Calculated properties

Task: estimate the DFT (r2SCAN) result for Na3InO3 (P21/c, no. 14).
Answer: mean atomic volume 15 Å³/atom

Q: What does r²SCAN with spin-orbit coupling give for lead bismuth oxyiodide (PbBiO2I) (I4mm, no. 107)?
A: The r²SCAN spin-splitting energy ΔE at the VBM is 23 meV, the r²SCAN spin-splitting energy ΔE at the CBM is 414 meV, the CBM k-linear spin-splitting strength (r2SCAN+SOC) is 1.96 eV Å, the r2SCAN Rashba fraction of the CBM spin texture is 100 % and the single-axis share of the spin texture at the conduction band minimum in r²SCAN is 50 %.

Q: What does r²SCAN, harmonic give for AlTi2O5 (Cmcm, no. 63)?
A: The ω_max(Γ) (r2SCAN, no LO-TO splitting) is 801 cm⁻¹, the wavenumber of the largest imaginary mode at the r²SCAN level (written as negative, 0 if absent) is -204 cm⁻¹, the r2SCAN-calculated lowest optical vibrational frequency at Γ (minus sign for imaginary modes) is -21 cm⁻¹, the highest phonon frequency calculated with r2SCAN is 819 cm⁻¹ and the minimum r2SCAN phonon frequency at cell-doubling zone-boundary points (negative if imaginary) is -187 cm⁻¹.

Q: What does TASK give for Rb2P2S6 (Immm, no. 71)?
A: The computed offset of the lowest direct gap above the band gap from the TASK meta-GGA is 0.02 eV.

Q: What does hybrid DFT (HSE06) give for CaDy2S4 (I-42d, no. 122)?
A: The ε∞ is 6.57, the frequency of the lowest Γ-point optical mode is 57 cm⁻¹ and the maximum zone-center phonon frequency with LO-TO splitting is 321 cm⁻¹.

Task: estimate the phonons alone in r²SCAN, at 300 K result for CuAs (P63/mmc, no. 194).
Answer: r2SCAN electron mean free path at 300 K 5.2 nm

Q: What does DFT (r2SCAN) give for Heusler ScPd2Sn (Fm-3m, no. 225)?
A: The mean atomic volume is 18 Å³/atom.
As measured, it has a volume of 17.19 Å³/atom (diffraction).

Task: estimate the DFT (r2SCAN) result for pyrolusite (manganese dioxide).
Answer: modulus of rigidity 119 GPa and E 308 GPa

Q: What does DFT (r2SCAN) give for Nb4SiC3 MAX phase?
A: The phonon-limited resistivity at 300 K along the most conductive direction (r2SCAN, with any spin-orbit correction) is 36.76 uOhm cm.

Task: estimate the DFT (r2SCAN) result for ZrMo3N4 (Pm-3m).
Answer: calculated density 8.38 g cm⁻³, energy above the convex hull of competing phases 319 meV/atom and DOS at EF 0.49 per eV per atom

Task: estimate the DFT (r2SCAN) result for TiFeCo2 (Fm-3m, no. 225).
Answer: maximum local magnetic moment 3.17 μB, saturation magnetization 1.35 T, modulus of the electron spin polarization P(EF) 56 % and energy change from FM to the most stable non-FM ordering 168 meV per magnetic atom

Q: What does r²SCAN+U give for Mg2Mn3O8 (C2/m, no. 12)?
A: The mean atomic volume is 10 Å³/atom.

Task: estimate the phonons at Γ and the response to a field (r²SCAN+rVV10) result for Ba3TaSb3O (Pnma, no. 62).
Answer: static relative permittivity supplied to AMSET 14.0 and polar phonon effective energy ħω_eff 16 meV

Q: What does DFT (r2SCAN) give for Sc6CN2 (C2/m, no. 12)?
A: The heat of formation is -1.1 eV atom⁻¹.

Q: What does r²SCANh give for HgSc2O4 (C2/m) (remark: without LO-TO splitting)?
A: The ω_max(Γ) is 699 cm⁻¹.

Q: What does DD-r²SCANH with spin-orbit coupling give for Pb(BF4)Cl (Pmn21, no. 31)?
A: The DD-r2SCANH minimum direct gap minus fundamental gap is 0.02 eV.